Calculated properties

Crystal & Space group & System & Theory & Result & experiment \\
\hline
MnNi2Ga & P4/mmm & - & DFT-PBEsol & orbital contribution to the magnetic moment of the most magnetic element 0.021 μ_B & - \\
CsCl-type UAs & - & - & MACE-MPA-0 (machine-learned potential) & isotropic shear modulus μ (Hill approximation) 27.48 GPa; polycrystalline Young's modulus (Hill) 75.73 GPa; elastic stiffness coefficient c$_{11}$ 152.6 GPa; elastic stiffness coefficient c$_{12}$ 78.87 GPa; elastic stiffness coefficient c$_{44}$ 22.54 GPa; ν$_{VRH}$ 0.378 & - \\
rhombohedral Mg$_{4}$Rh$_{2}$CoAu & R$\bar{3}$m, rhombohedral & - & DFT-r2SCAN & total magnetic moment per atom 0.13 Bohr magnetons per atom & - \\
α-CF$_{4}$ & C2/c, monoclinic & at p = 3 GPa & PET-OMat-S+D3(BJ) (machine-learned potential) & average volume per atom 11.1 A^3/atom & CF4 (C2/c) at ambient pressure: volume 13.32 Å³/atom (diffraction) \\